According to r²SCAN, Ge substituting for As (site 6 of 6) in Al7PAs6 in Cm (1 in 18) (remark: doubtful: the k-mesh, or the interpolation on it, may be too coarse) has a cell length a of 13.30 Å, a b lattice parameter of 3.960 Å, a c lattice constant of 12.08 Å and an avg. dopant–NN distance (4 neighbors) of 2.465 Å. According to r²SCAN, a neutral Ti-on-Zr antisite in a sheet of Zr2TiTe6 (27-atom cell, from the pure elements) has a defect formation energy of 0.76 eV. At the HSE06 level, a (001) film of NaSbS2 (about 11 Å thick, with Tl for the outermost Na) shows an electron affinity χ of 3.67 eV. According to PBEsol, Co$_{5}$Se$_{8}$ in I-4m2, tetragonal has an electronic density of states near the Fermi level (within about 0.4 eV) of 0.668 states/eV per atom. At the HSE06 level, Cd$_{2}$HgO$_{3}$(11-20) in R-3m, rhombohedral (d$_{slab}$ = 5.1 Å) shows a computed direct band gap of 1.915 eV. At the MS-PBEl level, $\mathrm{V_{Cs}}^{0}$ (6-fold site) in Cs$_{4}$Fe$_{2}$O$_{5}$ in C2/c, monoclinic (44 atoms per supercell) (remark: not the ground state) shows a total spin magnetic moment of the cell of 37 Bohr magnetons and a max. atomic spin moment m$_{s}$ of 3.901 Bohr magnetons. At the r²SCAN level, ordered Sn$_{0.5}$Si$_{0.5}$ in Cm, monoclinic shows a ρ$_{calc}$ of 4.527 g cm⁻³, an average distance from each atom to its closest neighbor of 2.504 Å, a cell length a of 22.04 Å, a b lattice parameter of 4.200 Å, a c lattice constant of 6.036 Å and a lattice angle β of the conventional cell of 105.5 °. According to PET-OMat-S (machine-learned potential), V$_{8}$W(101) in I4/mmm, tetragonal (d$_{slab}$ = 11.3 Å) has a surface formation energy of 2.57 J m⁻². At the HSE06 level, Ga$_{2}$MnO$_{4}$ in I-4, tetragonal shows a computed maximum gap around the Fermi energy of 2.683 eV, a computed energy of the lowest unoccupied state relative to the highest occupied state of 2.683 eV and a max. atomic spin moment m$_{s}$ of 4.302 Bohr magnetons. As measured, Ga2MnO4 (cubic, Fd-3m) has an ordered moment of 3.6 μB (for Mn, 4.2 K). At the r2SCAN+SOC level, $\mathrm{Pt_{Au}}$ in AuLi$_{2}$Sn$_{2}$ in Fddd, orthorhombic (1/6 substitution) shows an electronic density of states near the Fermi level (within about 0.4 eV) of 0.269 states/eV per atom. At the AM05 level, BiCl$_{6}$CsMn(11-20) in P312, trigonal (d$_{slab}$ = 3.4 Å) shows a max. atomic spin moment m$_{s}$ of 4.482 Bohr magnetons. At the rev-vdW-DF2 level, CuSr$_{2}$(101) in I4/mcm, tetragonal (d$_{slab}$ = 12.9 Å) shows an electronic density of states near the Fermi level (within about 0.2 eV) of 0.735 states/eV per atom. At the PBEsol level, a (110) film of ErZn (about 7 Å thick) shows a magnetization M of 1.25 μB/atom. At the SevenNet-l3i5 (machine-learned potential) level, $\mathrm{P_{S}}$ in ordered Cd$_{0.8}$Hg$_{0.2}$S$_{0.2}$Te$_{0.8}$ in R3m, rhombohedral (1/4 substitution) shows an energy of substitution of 1.19 eV. At the HISS level, Mg$_{2}$Pb$_{2}$S$_{5}$Sn(11-20) in R3m, rhombohedral (d$_{slab}$ = 3.9 Å) shows an electron affinity χ of 2.50 eV. At the r2SCAN+SOC level, B$_{2}$La$_{3}$N$_{4}$(100) in Immm, orthorhombic (d$_{slab}$ = 3.6 Å) shows a surface formation energy of 1.03 J m⁻². According to PBEsol, Al$_{2}$CuNi$_{2}$Ti in Amm2, orthorhombic has a minimum optical phonon frequency ω$_{min}$ at the Γ point (imaginary modes negative) of 48.62 1/cm. According to PBEsol, CaVAs2O8 in C2/m has a closest atom–atom distance of 1.654 Å. According to PET-OMat-S (machine-learned potential), ordered Li$_{2}$BaCd$_{2}$Si$_{0.5}$Ge$_{1.5}$ in Cm, monoclinic has a B$_{0}$ of 38 GPa. According to r²SCAN, $\mathrm{Al_{Ga}}$ (11-fold site) in CaGa$_{6}$Pd$_{4}$ in P-6m2, hexagonal (doped with 8.33% aluminum) has a cell length a of 7.386 Å, a c lattice constant of 3.948 Å, an avg. dopant–NN distance (11 neighbors) of 2.798 Å and a relative change in mean atomic volume of -0.315 %. According to r²SCAN, C54 Si$_{2}$Ti has a cell length a of 4.776 Å, a b lattice parameter of 8.226 Å and a c lattice constant of 8.527 Å. Measurements on Si2Ti (Fddd) find a = 4.8, b = 8.27, c = 8.55 Å (quoted from Rosenkranz and Frommeyer, on the paper's own axes). At the r²SCAN level, Y3PtAl3Si2 in P-62m shows a V/N of 19.3 A^3/atom. At the r²SCAN level, $\mathrm{Y_{Ba}}$ in BaO$_{3}$Ti in P2$_{1}$/m, monoclinic (1/6 substitution) shows a computed maximum gap around the Fermi energy of 3.914 eV and a computed energy of the lowest unoccupied state relative to the highest occupied state of 0.412 eV. Experiment gives BaO3Ti (P4mm) a band gap of 3.3 eV (n-type). At the r²SCAN level, MgPt3 in Pm-3m shows a cell length a of 3.929 Å. In the lab, it shows a = 3.906 Å (Cu3Au type). According to MACE-MPA-0 (machine-learned potential), Mn4VPtC2 in Immm (remark: doubtful: it relaxed to a cell whose proportions differ from the given one's by over 8%) has a G$_{H}$ of 91.03 GPa, a Hill Young's modulus E$_{H}$ of 237.6 GPa, a max. Γ phonon freq. (computed cell) of 498.1 1/cm, a mixing energy relative to V$_{5}$PtC$_{2}$ and Mn$_{5}$PtC$_{2}$ in the Immm structure of 16.13 meV/atom, a ν$_{H}$ of 0.305 and a longitudinal wave velocity of the polycrystalline aggregate of 5.782 km s⁻¹. According to r²SCAN, ordered In$_{0.8}$Ga$_{0.2}$As$_{0.8}$Sb$_{0.2}$(100) in I-4m2, tetragonal (d$_{slab}$ = 8.6 Å) has an average distance from each atom to its closest neighbor of 2.598 Å, a slab thickness between the outermost nuclei of 7.366 Å and a closest atom–atom distance of 2.437 Å. According to N12-SX, AgO$_{2}$Sr in C2/m, monoclinic (remark: doubtful) has a conduction-band effective mass of 0.53 m0. According to PBEsol, AuIn$_{3}$Ni$_{2}$Y$_{3}$ in P31m, trigonal has an electronic density of states near the Fermi level (within about 0.4 eV) of 0.607 states/eV per atom. At the HSEsol level, Ge$_{2}$MoSi$_{4}$Ti$_{2}$(001) in C222, orthorhombic (d$_{slab}$ = 6.5 Å) (remark: doubtful: it includes the strain energy of another functional's geometry) shows a surface formation energy of 2.42 J m⁻². According to HSE06, $\mathrm{S_{I}}$ in BaITe in C2/m, monoclinic (1/10 substitution) has a computed energy of the lowest unoccupied state relative to the highest occupied state of 0.000 eV. At the r²SCAN level, KNaRbSb(10-10) in P-3m1, trigonal (d$_{slab}$ = 14.6 Å) shows an average distance from each atom to its closest neighbor of 3.282 Å, a slab thickness between the outermost nuclei of 14.07 Å and a closest atom–atom distance of 2.965 Å. At the B1WC level, HfZr2TiS8 in P3m1 shows a computed maximum gap around the Fermi energy of 1.270 eV and a computed energy of the lowest unoccupied state relative to the highest occupied state of 1.270 eV.